Within revTPSS, skutterudite CeFe4P12 is found to have an isotropic shear modulus of 142 GPa, an isotropic Young's modulus of 333 GPa, an isotropic Poisson's ratio of 0.176, an elastic constant C11 of 379 GPa, an elastic constant C12 of 67.3 GPa and an elastic constant C13 of 67.3 GPa.
Experimentally, HfPdSn (F-43m) has a volume of 20.83 Å³/atom (diffraction). Within r2SCAN, half-Heusler HfPdSn [No. 216] is found to have a volume of 21.0 Å³/atom.
Within BLYP, tetragonal Tl-2212 [No. 139] is found to have a formation energy of -1.57 eV/atom.
Within PBE0, tetragonal lanthanum copper oxytelluride [No. 129] is found to have a formation energy of -2.11 eV/atom.
Within revPBE, rutile-type nickel fluoride (remark: in its own antiferromagnetic order) is found to have a magnetic moment of 0.00 μB/atom.
In experiments on ZnAs (Pbca), the band gap is 0.9 eV (diffuse reflectance). orthorhombic zinc monoarsenide [No. 61] was studied in HSE06, where its calculated band gap equals 0.90 eV.
As measured, AlP (F-43m) has a = 5.42 Å (zinc blende). cubic aluminum phosphide was studied in r2SCANh, where its lattice constant a equals 5.475 Å.
Measurements on KHF2 (I4/mcm) find a volume of 13.68 Å³/atom (diffraction). Within optB88-vdW, tetragonal potassium bifluoride is found to have a volume of 13.3 Å³/atom.
monoclinic Li2In2GeS6 [No. 9] was studied in SCAN, where its formation energy equals -0.92 eV/atom.
Experimentally, Cs2HgSe2 (Pbam) has an optical gap of 2.9 eV (powder, diffuse reflectance onset). Within PBEsol, orthorhombic Cs2HgSe2 [No. 55] is found to have a calculated band gap of 1.88 eV.
Experimentally, CaMgSi2O6 (C2/c) has a shear modulus of 67 GPa (clinopyroxene, 298 K), a Young's modulus of 160.3 GPa (diopside) and a Poisson's ratio of 0.26 (diopside). diopside (calcium magnesium metasilicate) [No. 15] was studied in rev-vdW-DF2, where its isotropic shear modulus equals 69.5 GPa, its isotropic Young's modulus equals 172 GPa, its isotropic Poisson's ratio equals 0.241, its elastic constant C11 equals 208 GPa, its elastic constant C12 equals 73.5 GPa and its elastic constant C13 equals 57.6 GPa.
Within optB88-vdW, orthorhombic indium(III) telluride [No. 44] is found to have a lattice constant a of 4.427 Å, a lattice constant b of 13.287 Å and a lattice constant c of 6.273 Å.
Experimentally, Mg (P63/mmc) has a C33 of 61.4 GPa (at room temperature, on a single crystal), a C44 of 16.4 GPa (experimental value quoted from the AIP Handbook) and a C66 of 16.9 GPa (hexagonal, single crystal, 298 K). Within RPBE, hcp magnesium [No. 194] is found to have an elastic constant C33 of 61.7 GPa, an elastic constant C44 of 17.1 GPa and an elastic constant C66 of 16.8 GPa.
Experiment gives Cs2AgBiCl6 (Fm-3m) a band gap of 2.77 eV (double perovskite). Within AM05, cesium silver bismuth chloride double perovskite [No. 225] is found to have a calculated band gap of 1.71 eV.
Experiment gives CaSe (Fm-3m) a formation enthalpy of -88 kcal/mol (298 K). B1 calcium selenide was studied in LAK, where its formation energy equals -2.23 eV/atom.
When Fe2P (P-62m) is measured, the volume is 11.42 Å³/atom (85 K, diffraction). Within revPBE, barringerite (diiron phosphide) is found to have a volume of 11.3 Å³/atom.